Simulation summary

Formula & Symmetry & Case & Theory & Result & observed \\
\hline
Cs3K2OsO6 & C2/m & - & DFT (r2SCAN) & computed E$_{gap}$ with SO coupling 0.00 eV & - \\
IrPd$_2$In$_4$ & I4/mmm, #139 & - & DFT (r2SCAN) & Fermi-level density of states 0.58 per eV per atom & - \\
trizinc diphosphate & P2$_1$/c, #14 & - & DFT (r2SCAN) & number of 3d electrons per zinc atom in filled states 10; Zn 3d-band center vs. VBM (occupied states) -4.47 eV; number of 3p electrons per phosphorus atom in filled states 1.0; P 3p-band center vs. VBM (occupied states) -5.64 eV; number of 2p electrons per oxygen atom in filled states 5.2; O 2p-band center vs. VBM (occupied states) -3.45 eV & - \\
Sc$_4$PtIn$_3$ & P4/mmm, #123 & - & DFT (r2SCAN) & stiffness coefficient c$_{11}$ 112 GPa; stiffness coefficient c$_{12}$ 65.0 GPa; stiffness coefficient c$_{13}$ 65.3 GPa; stiffness coefficient c$_{33}$ 105 GPa; stiffness coefficient c$_{44}$ 57.3 GPa; stiffness coefficient c$_{66}$ 49.5 GPa & - \\
Sc$_4$Sb$_2$N & I4/mmm, #139 & - & DFT (r2SCAN) & number of 2p electrons per nitrogen atom in filled states 4.2; N 2p-band center vs. E$_F$ (occupied states) -4.64 eV & - \\
NaSnSbTe$_3$ & P3m1, #156 & - & hybrid DFT (HSE06) & computed minimum direct band gap 0.75 eV; computed E$_{gap}$ with SO coupling 0.47 eV; computed lowest direct bandgap including spin-orbit interaction 0.48 eV & - \\
Ba$_8$MgIn$_2$ & C2/m, #12 & - & DFT (r2SCAN) & modulus of rigidity 7.9 GPa; E 19.5 GPa; Poisson's ratio σ 0.24; calculated density 4.20 g cm⁻³; B 12.1 GPa; universal anisotropy factor A$_U$ 0.63 & - \\
AuP$_3$ & Pmmn, #59 & - & DFT (r2SCAN) & N_5d(E$_F$) of Au in states/(eV·Au atom) 0.093; N_3p(E$_F$) of P in states/(eV·P atom) 0.19 & - \\
Sc2BiSe & R3m & - & DFT (r2SCAN) & Fermi-level density of states 0.59 per eV per atom & - \\
K$_4$IrO$_4$ & C2/m, #12 & - & DFT (r2SCAN) & K/μ 1.96; speed of sound (longitudinal) 3.79 km/s; shear sound velocity 2.09 km/s; Debye-averaged speed of sound 2.33 km/s; Debye temperature 260 K; minimum phonon thermal conductivity 0.62 W/(m·K) & - \\
LaAu$_6$Zn$_6$ & Immm, #71 & - & DFT (r2SCAN) & interband imaginary permittivity ε″ at 0.5 eV 130; interband imaginary permittivity ε″ at 0.75 eV 86; interband imaginary permittivity ε″ at 1 eV 55; interband imaginary permittivity ε″ at 1.25 eV 33; interband imaginary permittivity ε″ at 1.5 eV 26; interband imaginary permittivity ε″ at 2 eV 21 & - \\
LiAgPdCl$_6$ & P4$_2$nm, #102 & - & DFT (r2SCAN) & mean atoms-in-molecules (AIM) basin volume for Li 3.9 Å³; mean atoms-in-molecules (AIM) basin volume for Ag 17.4 Å³; mean atoms-in-molecules (AIM) basin volume for Pd 13.1 Å³; mean atoms-in-molecules (AIM) basin volume for Cl 27.7 Å³ & - \\
TaNiRuZn & I-4m2 & - & DFT (r2SCAN) & magnitude of the Ni quadrupole coupling constant 0.951 MHz; frequency of the uppermost Ni NQR line 0.475 MHz; Ru-site V$_{zz}$ 1.57 ×10²¹ V/m²; EFG asymmetry (Ru) 0.00; magnitude of the Ru quadrupole coupling constant 17.5 MHz; frequency of the uppermost Ru NQR line 5.24 MHz & - \\
Nb$_2$Mn$_3$Ru & P6$_3$/mmc, #194 & - & DFT (r2SCAN) & Fermi-level density of states 0.81 per eV per atom & - \\
CaCu$_5$Al$_2$ & Immm, #71 & - & DFT (r2SCAN) & Re(ε) at 633 nm -19; imaginary part of the dielectric function at 633 nm 7.1 & - \\
PbPt$_2$O$_4$ & P$\bar{1}$, #2 & - & DFT (r2SCAN) & N_6s(E$_F$) of Pb in states/(eV·Pb atom) 0.15; N_6p(E$_F$) of Pb in states/(eV·Pb atom) 0.090; N_5d(E$_F$) of Pt in states/(eV·Pt atom) 0.53; N_2p(E$_F$) of O in states/(eV·O atom) 0.26 & - \\
Ba$_3$Ga$_2$Al$_4$ & P$\bar{6}$m2, #187 & - & DFT (r2SCAN) & volume 30.5 Å3/atom & - \\
CsY(SeO$_3$)Cl$_2$ & P2$_1$/c, #14 & - & r2SCAN+rVV10 shifted to the HSE06 gap & static refractive index n(0) 1.68; ion-clamped dielectric constant 2.84; index of refraction at 589 nm 1.71; birefringence in the long-wavelength limit 0.048; double refraction for 589 nm light 0.051; reciprocal dispersive power 44 & - \\
NaHgUBr$_6$ & P$\bar{3}$1c, #163 & - & r2SCAN+rVV10 & hull distance 115 meV per atom; atomisation energy per atom 3.15 eV atom⁻¹; calculated density 4.90 g cm⁻³; SOC-corrected formation energy -1.291 eV atom⁻¹ & - \\
Y5ScIn6 & Immm & - & DFT (r2SCAN) & N_4d(E$_F$) of Y in states/(eV·Y atom) 0.69; N_3d(E$_F$) of Sc in states/(eV·Sc atom) 0.83; N_5s(E$_F$) of In in states/(eV·In atom) 0.055; N_5p(E$_F$) of In in states/(eV·In atom) 0.19 & - \\
Au3VTe4 & P-43m & - & r2SCAN+SOC & SO split-off energy 0.25 eV; valence-band spin splitting 5 meV; conduction-band spin splitting 0.00 meV & - \\
PaFeH6 & R-3m & - & r2SCAN shifted to the HSE06 gap & computed energy difference ΔE (absorption onset minus band gap) 0.03 eV; direct absorption onset at α = 10 μm⁻¹ 2.52 eV; α at 589 nm (direct transitions only) 0.00 per μm; photovoltaic efficiency limit of a 0.5 μm film from direct optical transitions 14.2 % & - \\
K$_2$Li$_2$SnTe$_4$ & Fmm2, #42 & - & r2SCAN+rVV10 & K-site V$_{zz}$ 1.34 ×10²¹ V/m²; EFG asymmetry (K) 0.40; magnitude of the K quadrupole coupling constant 1.95 MHz; frequency of the uppermost K NQR line 0.999 MHz; Li-site V$_{zz}$ -0.037 ×10²¹ V/m²; EFG asymmetry (Li) 0.77 & - \\
HfCuGeAs & P4/nmm, #129 & - & DFT (r2SCAN) & interband imaginary permittivity ε″ at 3 eV 16; interband imaginary permittivity ε″ at 5 eV 13 & - \\
CsVF$_5$ & C2/c, #15 & - & r2SCAN+U & hole effective mass along the c axis 34 m0 & - \\
GeSiSe$_3$ & P$\bar{3}$1m, #162 & - & r2SCAN+rVV10 & Se-site V$_{zz}$ 17.2 ×10²¹ V/m²; EFG asymmetry (Se) 0.45 & - \\
FeAuAl2 & P4/mmm & - & DFT (r2SCAN) & density of states at the Fermi level with spin-orbit coupling 0.39 per eV per atom & - \\
lithium manganese(II) phosphate & Pnma, #62 & - & r2SCAN+U & maximum spin moment within an atomic sphere 4.24 μB; total energy of the lowest non-AM ordering minus that of the lowest AM ordering -1.9 meV per magnetic atom & ordered moment = 4.29 μB (olivine, for Mn) \\
C$_{12}$H$_{12}$CoN$_2$O$_6$V$_2$ & P$\bar{1}$, #2 & - & r2SCAN+rVV10 & formation energy -0.60 eV atom⁻¹ & - \\
K$_3$Ag$_2$PdCl$_9$ & P$\bar{3}$m1, #164 & - & r2SCAN+rVV10 & plasma frequency 1.40 eV; r.m.s. Fermi speed 3.27 ×10⁵ m/s; ρλ 85.8 ×10⁻¹⁶ Ω m²; minimum plasma energy ħω_p 1.38 eV; largest intraband plasma frequency 1.44 eV; resistivity × MFP along the best axis 80.5 ×10⁻¹⁶ Ω m² & - \\
Nb$_2$PdPt$_6$ & C2/m, #12 & - & DFT (r2SCAN) & CIELAB lightness L* 81; CIELAB a* (+ red, − green) 2; b* -2; C* 2 & - \\
Pd$_8$SbSe$_2$ & C2/m, #12 & Sb-121 Moessbauer spectrometry & DFT (r2SCAN) & chemical isomer shift of antimony with respect to InSb 1.02 mm/s; eQV_zz(Sb) 1.93 mm/s; Sb-site V$_{zz}$ -4.40 ×10²¹ V/m²; EFG asymmetry (Sb) 0.06 & - \\